Computed values

Within PET-OMAD-S (machine-learned potential), ordered K0.5Na0.5CuTe0.5Se0.5 (P-3m1) (2 + 2 superlattice) is found to have an average volume per atom of 23.6 A^3/atom.

Within DFT (PBEsol), HfPtCo2Ni2 (Imm2) (1 + 1 superlattice) is found to have an electronic density of states near the Fermi level (within about 0.4 eV) of 1.249 states/eV per atom, a spin polarization P close to the Fermi level of -50.98 % and a maximum atom-resolved spin moment of 1.305 μ_B.

Within r²SCAN+rVV10, CsCl-type AlRh is found to have an average volume per atom of 13.2 A^3/atom.

Within PET-OMat-S (machine-learned potential), ordered Cd0.5Zn0.5S (R3m) is found to have an average volume per atom of 23.1 A^3/atom.

Within DFT (PBEsol), Cu3Pd2Ni2Mn (P4/mmm) (2 + 2 superlattice) (remark: not the ground state) is found to have a formation energy per atom of -0.05 eV per atom.

Within rev-vdW-DF2, ZrSeHBr (R3m) is found to have an average volume per atom of 19.0 A^3/atom.

Within OFR2, PtYGe2 (Cmcm) (remark: doubtful: it includes the strain energy of another functional's geometry) is found to have a formation energy per atom of -0.84 eV per atom.

Within r²SCAN-L, ZnCo4Fe2Si (P4/mmm) (1 + 1 superlattice) (remark: doubtful: it includes the strain energy of another functional's geometry) is found to have a formation energy per atom of -0.24 eV per atom.

Pt2TiSc3 (P4/mmm) was studied in r2SCAN meta-GGA, where its average volume per atom equals 18.7 A^3/atom.

Within r2SCAN meta-GGA, TiY3O (Pm-3m) (remark: doubtful) is found to have a net magnetic moment μ of 0.56 μB per atom.

Within PET-OMAD-S (machine-learned potential), ordered Hf0.5Zr0.5Si0.5Ge0.5Se4 (I-4) (1 + 1 superlattice) is found to have an average volume per atom of 21.9 A^3/atom.

Within DFT-LDA, RhCo2Ti (P4/mmm) is found to have an electronic density of states near the Fermi level (within about 0.4 eV) of 1.234 states/eV per atom.

Ga2Pt2NiTi (Amm2) was studied in HSE06 hybrid DFT (remark: doubtful: it includes the strain energy of another functional's geometry), where its formation energy per atom equals -0.66 eV per atom.

Within DFT (PBEsol), Ga4LaMg (F-43m) is found to have an electronic density of states near the Fermi level (within about 0.4 eV) of 0.694 states/eV per atom and a highest Γ-point phonon frequency of the simulation cell of 215.9 1/cm.

AgSbTe (Pnma) was studied in PET-OMat-S (machine-learned potential), where its average volume per atom equals 34.0 A^3/atom.

Mo2B3 (Cmcm) was studied in MACE-MPA-0 (machine-learned potential), where its modulus of rigidity (Hill average) equals 190.0 GPa, its VRH Young's modulus equals 478.8 GPa, its highest Γ-point phonon frequency of the simulation cell equals 776.8 1/cm, its νH equals 0.260, its polycrystalline P-wave velocity equals 8.607 km s⁻¹ and its transverse elastic wave velocity in the polycrystal equals 4.902 km s⁻¹.

V3Cr3Sn2 (R-3) (2 + 2 superlattice) was studied in r2SCAN meta-GGA, where its computed bandgap energy equals 0.00 eV.

CdHf2C (Cmcm) was studied in r2SCAN meta-GGA, where its computed bandgap energy equals 0.00 eV.

Within PBEsol+DMFT, Ti2CrCo (P4/mmm) is found to have a max. long-lived d moment (PM state) of 0.491 μ_B, an instantaneous d-shell moment (maximum over sites) of 2.034 μ_B and a quasi-particle mass in units of the bare band mass of 1.409.

ordered BaLaCuSe1.5S1.5 (Pm) (1 + 1 superlattice) was studied in r2SCAN meta-GGA, where its electron effective mass equals 0.58 m_0.

Within RS-DDH+SOC, ordered Hf0.5Zr0.5O2 (Pm) (1 + 1 superlattice) is found to have a computed bandgap energy of 5.66 eV.

Within optPBE-vdW, purple gold (Al2Au) is found to have an electronic density of states near the Fermi level (within about 0.4 eV) of 0.307 states/eV per atom.

Within LAK, Hf4Co2NiPd (Pmm2) (1 + 1 superlattice) (remark: doubtful: it includes the strain energy of another functional's geometry) is found to have a formation energy per atom of -0.26 eV per atom.

ordered BaAl0.5Ga0.5SnH (P3m1) (2 + 2 superlattice) was studied in TASK, where its hole effective mass mh* harmonically averaged over directions equals 0.137 m_0.

Within DFT-LDA, GaNiAu2 (I4/mmm) (remark: doubtful: it includes the strain energy of another functional's geometry) is found to have a formation energy per atom of -0.09 eV per atom.

Within HSE06 hybrid DFT, ordered TiTa0.5Nb0.5 (P2_1/m) (2 + 2 superlattice) (remark: doubtful: it includes the strain energy of another functional's geometry) is found to have a formation energy per atom of 0.08 eV per atom.

Within DFT-LDA, MgSiO3 post-perovskite (Cmcm) (remark: doubtful) is found to have a hole effective mass mh* harmonically averaged over directions of 1.136 m_0.

Ag2SnP2 (P-3m1) was studied in DFT-LDA, where its electronic density of states near the Fermi level (within about 0.4 eV) equals 0.410 states/eV per atom.

Al4NiPt2Co (Pmmm) was studied in MACE-MPA-0 (machine-learned potential) (remark: doubtful: it relaxed to a cell whose proportions differ from the given one's by over 8%), where its modulus of rigidity (Hill average) equals 51.18 GPa, its VRH Young's modulus equals 141.1 GPa, its νH equals 0.378, its polycrystalline P-wave velocity equals 5.186 km s⁻¹, its transverse elastic wave velocity in the polycrystal equals 2.296 km s⁻¹ and its θD from the mean sound velocity equals 326.8 K.

Within r2SCAN meta-GGA, ordered CsZnAs0.5P0.5 (P-6m2) (1 + 1 superlattice) is found to have a hole effective mass mh* harmonically averaged over directions of 0.174 m_0, a modulus of rigidity (Hill average) of 24.82 GPa, a VRH Young's modulus of 60.63 GPa, a highest Γ-point phonon frequency of the simulation cell of 280.8 1/cm, a νH of 0.221 and a polycrystalline P-wave velocity of 3.834 km s⁻¹.

B8 MgTe was studied in PET-OMat-S (machine-learned potential), where its average volume per atom equals 26.7 A^3/atom. Measurements on MgTe (P63mc) find a volume of 32.42 Å³/atom (diffraction).

UPS (P4/nmm) was studied in OFR2, where its electronic density of states near the Fermi level (within about 0.4 eV) equals 1.218 states/eV per atom, its spin polarization P close to the Fermi level equals 69.01 % and its maximum atom-resolved spin moment equals 1.976 μ_B. When it is measured, the ordered moment is 1.6 μB (ZrSiS type, for U).